According to PET-OMat-S (machine-learned potential), beta-SrSi2 (I41/amd) has a formation energy from the elements of -0.37 eV per atom. In the lab, it shows a formation enthalpy of -120.9 kJ/mol (298 K, Knudsen effusion mass spectrometry and weight loss).
According to DFT-HSE06, body-centered tetragonal niobium dioxide (I4_1/a, No. 88) (pressure: 1.5 GPa) has a volume of 11.6 Å³/atom. In the lab, NbO2 (I41/a) at ambient pressure shows a volume of 11.71 Å³/atom (diffraction).